Simulation summary

Calculations on K4Ca4AsP3 [I4mm] with hybrid DFT (HSE06) yield a V/N of 32 Å³/atom. With DFT (r2SCAN), we obtain for Mn3N [P6322] (remark: doubtful) a V/N of 12 Å³/atom. Calculations on Cd2SnMg2Se5 [I4mm] with DFT (r2SCAN) yield a V/N of 23 Å³/atom. Calculations on Sr2Ca2Sb2Se [I4/mmm] with DFT (r2SCAN) yield a V/N of 35 Å³/atom. Calculations on Rb2PdH6 [Fm-3m] (+1% biaxial strain in the (001) plane) with hybrid DFT (HSE06) yield a V/N of 18 Å³/atom. With DFT (r2SCAN), we obtain for SnGe2SiSe8 [P-4] a V/N of 29 Å³/atom. Calculations on LaNiPtSn2 [P4/nmm] with PET-OMat-S (machine-learned potential) yield a V/N of 22 Å³/atom. Calculations on LaTaN2O [Fmmm] (-0.75% biaxial strain in the (001) plane) with PET-MAD-S 1.6+D3(BJ) (machine-learned potential) yield a V/N of 13 Å³/atom. Calculations on TaIrSi [Pnma] with DFT (r2SCAN) yield a V/N of 15 Å³/atom. In experiments on TaIrSi (Pnma), the volume is 14.64 Å³/atom (diffraction). Calculations on murdochite-type Mg6MnO8 (+0.5% uniaxial strain along [001]) with PET-OMat-S (machine-learned potential) yield a V/N of 10 Å³/atom. With PET-MAD-S 1.6 (machine-learned potential), we obtain for MgZr2Mo [P4/mmm] (+2.25% uniaxial strain along [001]) a V/N of 21 Å³/atom. Calculations on Ba3Cu2P4 [C2/m] with DFT-PBEsol yield a V/N of 22 Å³/atom. Calculations on Y4SiPTe2 [Imma] with PET-OMAD-S (machine-learned potential) yield a V/N of 26 Å³/atom. With DFT-PBEsol, we obtain for Pb6CdSnTe8 [P2/m] a V/N of 32 Å³/atom. With DFT (r2SCAN), we obtain for Cr4Mo3 [C2/m] (+0.75% biaxial strain in the (001) plane) a V/N of 13 Å³/atom. With DFT-PBEsol, we obtain for tetragonal SrZrO3 [I4/mcm] (at 6 GPa) a V/N of 13 Å³/atom. In experiments on SrZrO3 (Pnma) at ambient pressure, the volume is 13.79 Å³/atom (diffraction). With DFT-PBEsol, we obtain for Cd2Cu4S5Se [P3m1] a V/N of 20 Å³/atom. Calculations on C10H8ClP3 [P-1] with HSE06+D3(BJ) yield a V/N of 13 Å³/atom. Calculations on lanthanum gallate [Imma] with DFT (r2SCAN) yield a V/N of 12 Å³/atom. As measured, LaGaO3 (Pnma) has a volume of 11.78 Å³/atom (diffraction). With DFT (r2SCAN), we obtain for HfMnRhNi [F-43m] a V/N of 15 Å³/atom. Calculations on Mg2BeCd3Te6 [P3m1] with PET-OMat-S (machine-learned potential) yield a V/N of 33 Å³/atom. With PET-OMat-S (machine-learned potential), we obtain for ScVTa2O8 [P2] (-3% biaxial strain in the (001) plane) a V/N of 11 Å³/atom. With DFT (r2SCAN), we obtain for V2Re2C3 [C2/m] a V/N of 10 Å³/atom. With DFT (r2SCAN), we obtain for inverse Heusler Mn2CoSi (remark: doubtful) a V/N of 11 Å³/atom.